First-principles data

Crystal, Symmetry, Method, Remark, Result, measured
Si₅GeN₈, "Pm, no. 6", PET-OMat-S+D3(BJ) (machine-learned potential), -, Hill shear modulus 108.4 GPa; E_VRH 280.6 GPa; excess enthalpy over a mechanical mixture of P63/m Ge₃N₄ and P63/m Si₃N₄ 10.83 meV/atom, -
TiVSi₄, "P2/c, no. 13", PET-OMat-S (machine-learned potential), -, Hill shear modulus 118.2 GPa; E_VRH 282.4 GPa; νH 0.194; longitudinal wave speed cL in a polycrystal 8.475 km/s; transverse sound velocity vt of the polycrystalline aggregate 5.220 km/s; Debye temperature ΘD from the average sound velocity 720.7 K, -
Sc4AsP3, Pm-3m, PET-OMat-S (machine-learned potential), -, Hill shear modulus 57.38 GPa; E_VRH 142.7 GPa; highest zone-center phonon frequency of the computed cell 290.0 cm⁻¹; excess enthalpy over a mechanical mixture of Fm3̄m ScAs and Fm3̄m ScP 9.342 meV/atom; νH 0.243; longitudinal wave speed cL in a polycrystal 6.723 km/s, -
TaNS, "P4/nmm, no. 129", DFT (r2SCAN), -, Hill shear modulus 78.97 GPa; E_VRH 211.8 GPa; elastic modulus C11 328.8 GPa; elastic modulus C12 190.9 GPa; elastic modulus C13 143.4 GPa; elastic modulus C33 382.4 GPa, -
SnGe₂S₅O, "P1, no. 1", MACE-MPA-0+D3(BJ) (machine-learned potential), -, Hill shear modulus 14.56 GPa; E_VRH 37.54 GPa; highest zone-center phonon frequency of the computed cell 669.0 cm⁻¹; excess enthalpy over a mechanical mixture of C2 SnGe₂O₆ and C2 SnGe₂S₆ 51.83 meV/atom; νH 0.289; longitudinal wave speed cL in a polycrystal 3.715 km/s, -
ZnCdHfGeO6, R3, MACE-MPA-0+D3(BJ) (machine-learned potential), -, Hill shear modulus 88.95 GPa; E_VRH 230.4 GPa; elastic modulus C11 343.7 GPa; elastic modulus C12 151.2 GPa; elastic modulus C13 118.7 GPa; elastic modulus C33 251.3 GPa, -
HfGeO₄, "C2/m, no. 12", MACE-MPA-0 (machine-learned potential), -, Hill shear modulus 28.38 GPa; E_VRH 79.80 GPa; highest zone-center phonon frequency of the computed cell 857.2 cm⁻¹; νH 0.406; longitudinal wave speed cL in a polycrystal 5.183 km/s; transverse sound velocity vt of the polycrystalline aggregate 2.062 km/s, -
CdMg3Se2Te2, Cmm2, PET-OMAD-S+D3(BJ) (machine-learned potential), -, Hill shear modulus 10.95 GPa; E_VRH 30.33 GPa; highest zone-center phonon frequency of the computed cell 294.2 cm⁻¹; νH 0.385; longitudinal wave speed cL in a polycrystal 3.685 km/s; transverse sound velocity vt of the polycrystalline aggregate 1.595 km/s, -
Bi₂Sb₂SeTe₅, "Cm, no. 8", DFT (PBEsol), -, Hill shear modulus 22.33 GPa; E_VRH 55.53 GPa, -
CsLiCl₂, "P4/nmm, no. 129", DFT (PBE), -, Hill shear modulus 7.21 GPa; E_VRH 19.04 GPa; elastic modulus C11 28.55 GPa; elastic modulus C12 25.19 GPa; elastic modulus C13 5.71 GPa; elastic modulus C33 31.70 GPa, -
Ta₃Nb₂VN₆, "P321, no. 150", PET-OMAD-S (machine-learned potential), -, Hill shear modulus 164.3 GPa; E_VRH 413.6 GPa; elastic modulus C11 465.0 GPa; elastic modulus C12 211.5 GPa; elastic modulus C13 154.9 GPa; elastic modulus C33 605.4 GPa, -
CdPdO₂, "Pmna, no. 53", DFT (PBE), -, Hill shear modulus 23.44 GPa; E_VRH 66.17 GPa; νH 0.412; longitudinal wave speed cL in a polycrystal 4.674 km/s; transverse sound velocity vt of the polycrystalline aggregate 1.811 km/s, -
Fe₆Co₅Ni, "Cmmm, no. 65", EAM (force field), -, Hill shear modulus 63.87 GPa; E_VRH 171.1 GPa; νH 0.340; longitudinal wave speed cL in a polycrystal 5.607 km/s; transverse sound velocity vt of the polycrystalline aggregate 2.764 km/s; Debye temperature ΘD from the average sound velocity 410.6 K, -
Cd₃HgSe₂S₂, "Pm, no. 6", Stillinger-Weber (force field), -, Hill shear modulus 31.98 GPa; E_VRH 80.98 GPa; highest zone-center phonon frequency of the computed cell 363.8 cm⁻¹; excess enthalpy over a mechanical mixture of Pm Cd₃HgSe₄ and Pm Cd₃HgS₄ 3.364 meV/atom, -
MgTaVO₆, "Amm2, no. 38", MACE-MPA-0+D3(BJ) (machine-learned potential), -, Hill shear modulus 18.42 GPa; E_VRH 50.33 GPa; highest zone-center phonon frequency of the computed cell 940.5 cm⁻¹; excess enthalpy over a mechanical mixture of Amm2 MgV₂O₆ and Amm2 MgTa₂O₆ 13.37 meV/atom; νH 0.366; longitudinal wave speed cL in a polycrystal 4.665 km/s, -
Cs₂BrCl, "Fm3̄m, no. 225", PET-OMAD-S (machine-learned potential), -, Hill shear modulus 8.85 GPa; E_VRH 22.52 GPa; highest zone-center phonon frequency of the computed cell 93.26 cm⁻¹; excess enthalpy over a mechanical mixture of Pm3̄m CsBr and Pm3̄m CsCl 7.354 meV/atom; νH 0.273; longitudinal wave speed cL in a polycrystal 2.536 km/s, -
InAs, -, DFT (PBE), doubtful, Hill shear modulus 18.84 GPa; E_VRH 50.05 GPa; elastic modulus C11 66.37 GPa; elastic modulus C12 39.71 GPa; elastic modulus C44 23.75 GPa; νH 0.328, "shear modulus 29.5 GPa (isotropic average of measured elastic constants), Young's modulus 74 GPa, C11 83.29 GPa, C12 45.3 GPa (cubic ZnS structure), C44 39.6 GPa (single crystal, 300 K), Poisson's ratio 0.282 (isotropic average of measured elastic constants)"
WPO₅, "P4/nmm, no. 129", PET-OMat-S (machine-learned potential), -, Hill shear modulus 82.09 GPa; E_VRH 211.7 GPa; highest zone-center phonon frequency of the computed cell 1036 cm⁻¹; νH 0.289; longitudinal wave speed cL in a polycrystal 6.923 km/s; transverse sound velocity vt of the polycrystalline aggregate 3.768 km/s, -
CsRbAg₄I₆, "Amm2, no. 38", PET-OMAD-S (machine-learned potential), -, Hill shear modulus 5.02 GPa; E_VRH 12.94 GPa; highest zone-center phonon frequency of the computed cell 153.8 cm⁻¹; excess enthalpy over a mechanical mixture of Cmcm CsAg₂I₃ and Cmcm RbAg₂I₃ 0.457 meV/atom; νH 0.290; longitudinal wave speed cL in a polycrystal 1.818 km/s, -
SnSiGe₂, "P4̄m2, no. 115", PET-MAD-S 1.6 (machine-learned potential), -, Hill shear modulus 33.65 GPa; E_VRH 85.47 GPa; excess enthalpy over a mechanical mixture of F4̄3m SnGe and F4̄3m SiGe 47.55 meV/atom, -
Al4Sb3As, P-43m, PET-MAD-S 1.6 (machine-learned potential), -, Hill shear modulus 29.59 GPa; E_VRH 75.14 GPa; highest zone-center phonon frequency of the computed cell 346.7 cm⁻¹; excess enthalpy over a mechanical mixture of F4̄3m AlAs and F4̄3m AlSb 24.27 meV/atom, -
Ag₃Al₄, "R3m, no. 160", EAM (force field), doubtful: it relaxed to a cell whose proportions differ from the given one's by over 8%, Hill shear modulus 29.79 GPa; E_VRH 81.07 GPa; elastic modulus C11 143.1 GPa; elastic modulus C12 77.98 GPa; elastic modulus C13 70.91 GPa; elastic modulus C33 146.5 GPa, -
PtPdGeSi, "Pmc2₁, no. 26", SevenNet-l3i5 (machine-learned potential), -, Hill shear modulus 30.99 GPa; E_VRH 86.56 GPa, -
Li₅Al₄, "P3̄m1, no. 164", SevenNet-0 (machine-learned potential), -, Hill shear modulus 16.05 GPa; E_VRH 42.31 GPa; elastic modulus C11 79.90 GPa; elastic modulus C12 28.51 GPa; elastic modulus C13 14.09 GPa; elastic modulus C33 77.16 GPa, -
CdTe, -, DFT (PBEsol), -, Hill shear modulus 13.89 GPa; E_VRH 37.48 GPa; elastic modulus C11 52.59 GPa; elastic modulus C12 35.91 GPa; elastic modulus C44 19.55 GPa; νH 0.349, "shear modulus 14.2 GPa, Young's modulus 37 GPa (zincblende), C11 53.5 GPa (300 K), C12 37.4 GPa (single crystal, 300 K), C44 20.44 GPa (single crystal, 293 K, ultrasonic), Poisson's ratio 0.41 (zincblende)"
Cd₈ZnHg₃S₂Se₁₀, "P1, no. 1", Stillinger-Weber (force field), -, Hill shear modulus 29.21 GPa; E_VRH 74.55 GPa; highest zone-center phonon frequency of the computed cell 355.5 cm⁻¹; excess enthalpy over a mechanical mixture of Cm Cd₄Hg₂SSe₅ and Cm Cd₄Zn₂SSe₅ 0.481 meV/atom; νH 0.276; longitudinal wave speed cL in a polycrystal 3.893 km/s, -
Mg₄Zn₃O₇, "C2/m, no. 12", rigid-ion Morse (force field), -, Hill shear modulus 105.9 GPa; E_VRH 264.9 GPa; νH 0.251; longitudinal wave speed cL in a polycrystal 7.856 km/s; transverse sound velocity vt of the polycrystalline aggregate 4.532 km/s; Debye temperature ΘD from the average sound velocity 711.7 K, -
WMoGe₂Si₂, "P4mm, no. 99", PET-OMat-S (machine-learned potential), -, Hill shear modulus 139.8 GPa; E_VRH 333.9 GPa; elastic modulus C11 327.5 GPa; elastic modulus C12 124.9 GPa; elastic modulus C13 84.75 GPa; elastic modulus C33 392.9 GPa, -
Al₄GeO₈, "C2/m, no. 12", SevenNet-l3i5 (machine-learned potential), -, Hill shear modulus 93.48 GPa; E_VRH 236.7 GPa; νH 0.266; longitudinal wave speed cL in a polycrystal 8.715 km/s; transverse sound velocity vt of the polycrystalline aggregate 4.921 km/s; Debye temperature ΘD from the average sound velocity 751.2 K, -
Ta₂VC₃, "P3̄m1, no. 164", MACE-MPA-0 (machine-learned potential), -, Hill shear modulus 199.1 GPa; E_VRH 496.8 GPa; elastic modulus C11 589.7 GPa; elastic modulus C12 183.2 GPa; elastic modulus C13 216.0 GPa; elastic modulus C33 545.1 GPa, -
WMoIrCo₄Cu, "Pm, no. 6", PET-OMat-S (machine-learned potential), -, Hill shear modulus 112.3 GPa; E_VRH 291.8 GPa; highest zone-center phonon frequency of the computed cell 264.9 cm⁻¹; excess enthalpy over a mechanical mixture of Amm2 WMoIrCo₅ and Amm2 WMoIrCu₅ 31.36 meV/atom; νH 0.299; longitudinal wave speed cL in a polycrystal 5.507 km/s, -
Ru2GeSi, P21, PET-OMAD-S (machine-learned potential), -, Hill shear modulus 84.20 GPa; E_VRH 219.2 GPa, -